PET-OMat-S (machine-learned potential) gives a freestanding sheet of CaCdCl$_{4}$ (remark: without LO-TO splitting) a highest zone-center phonon of 261 cm-1.
GLLB-SC predicts that α-GaN (+2% uniaxial strain along [1-100]) has a computed smallest direct gap of 2.740 eV. As measured, unstrained GaN (2H, P63mc) has a band gap of 3.4 eV.
PBE+U predicts that Ca$_{4}$VNbO$_{8}$ (space group Cmmm) has a largest spin moment on one atom of 1.760 μB.
DFT-PBEsol predicts that Ag$_{4}$PdCuSn$_{2}$ (space group Pm) (+0.75% biaxial strain in the (001) plane) has a longest distance from Sn to its first shell of neighbours of 3.022 Å and a strain normal to the (001) plane of -0.856 %.
DFT-PBE predicts that MgZn2Te3 (space group Pmm2) has a volume of 31.1 Å³/atom.
DFT (LDA) predicts that Ge$_{2}$SbBiTe$_{5}$ (space group P3m1) has an electron effective mass of 0.12 m_e.
rSCAN gives ordered TaWSe$_{2.5}$Te$_{1.5}$ (space group P3m1) a density of states within about 0.4 eV of the Fermi level of 0.375 states/eV per atom.
DFT-PBEsol predicts that brownmillerite Ba$_{2}$In$_{2}$O$_{5}$ (-2% uniaxial strain along [100]) has a lattice constant a of 16.20 Å, a lattice constant b of 6.198 Å, a lattice constant c of 5.997 Å, a density of 6.446 g/cm³, a mean distance to the nearest neighbour of 2.209 Å and a shortest distance from In to its first shell of neighbours of 2.034 Å. As measured, Ba2In2O5 (Ima2) has a = 16.754, b = 6.105, c = 5.973 Å (diffraction, on the paper's own axes).
mBJ predicts that SnSi2O6 (space group C222) (remark: doubtful) has a hole mass (harmonic mean over directions) of 2.622 m_e.
DFT-PBE gives ordered LiTa$_{0.5}$Nb$_{0.5}$O$_{3}$ (space group R$\bar{3}$) (at 2 GPa) a computed smallest direct gap of 3.003 eV.
DFT-PBE gives cubic perovskite BaZrO$_{3}$ (-1.5% biaxial strain in the (001) plane) a volume of 14.9 Å³/atom. When unstrained BaZrO3 (Pm-3m) is measured, the volume is 14.73 Å³/atom (diffraction).
DFT-PBEsol gives Pd$_{5}$NiGe$_{3}$ (space group Amm2) (+2.4% uniaxial strain along [010]) a volume of 14.3 Å³/atom.
PET-OMat-S (machine-learned potential) predicts that NaLi7O4 (space group P-43m) (+4.5% shear strain between [110] and [001]) has an energy relative to the unstrained cell of 1.049 meV/atom and a shear stress of 0.702 GPa.
PBE+D3(BJ) predicts that Sn3S2Se4 (space group R3) (at 1 GPa) (remark: doubtful) has a static dielectric constant of 20.8.
DFT-r2SCAN predicts that fluorite-type SnO2 (space group Fm-3m) has a volume of 10.9 Å³/atom. In experiments on SnO2 (P42/mnm), the volume is 11.91 Å³/atom (diffraction).
DFT-PBE gives RuZr$_{2}$NbN$_{4}$ (space group Cmmm) a volume of 11.4 Å³/atom.
DFT-PBEsol predicts that α-TeO2 (space group P41212) (-2.4% uniaxial strain along [110]) has a computed band gap of 2.72 eV. In the lab, unstrained TeO2 (α, P41212) shows an optical gap of 3.75 eV.
rev-vdW-DF2 gives NbW$_{2}$S$_{6}$ (space group P$\bar{3}$m1) (at 3 GPa) a computed band gap of 0.00 eV.
DFT-r2SCAN predicts that TaVO$_{5}$ (space group P2/m) has a density of 4.862 g/cm³, a mean distance to the nearest neighbour of 1.785 Å, a lattice constant b of 3.419 Å, a β of the conventional cell of 91.74 ° and a mean distance from the V site to its 5 nearest neighbours of 1.812 Å.
MACE-MPA-0 (machine-learned potential) predicts that CrFeGa$_{2}$ (space group P4/mmm) (+2.4% uniaxial strain along [110]) has an energy relative to the unstrained cell of 3.339 meV/atom and a uniaxial stress, positive in tension of 3.249 GPa.
MACE-MPA-0 (machine-learned potential) gives Ti$_{2}$VMn$_{2}$Zn$_{3}$ (space group Amm2) (+3% biaxial strain in the (001) plane, other dimensions held) an energy relative to the unstrained cell of 16.47 meV/atom and a mean in-plane stress, positive in tension of 5.797 GPa.
DFT-PBE predicts that B2 LiF (at 6 GPa) (remark: doubtful: it includes the strain energy of another functional's geometry) has an enthalpy relative to the rocksalt structure of 294.5 meV/atom.
DFT-PBEsol gives B$_{5}$AlN$_{6}$ (space group R3) a volume of 6.6 Å³/atom.
DFT-PBE gives RbLuSe2 (space group R-3m) (-3% uniaxial strain along [0001]) a lattice constant a of 4.195 Å, a lattice constant c of 23.22 Å, a density of 5.890 g/cm³, a mean distance to the nearest neighbour of 2.983 Å, a shortest distance from Lu to its first shell of neighbours of 2.847 Å and a longest distance from Lu to its first shell of neighbours of 2.847 Å. Experimentally, unstrained RbLuSe2 (R-3m) has a = 4.129, c = 23.614 Å (153 K, X-ray diffraction).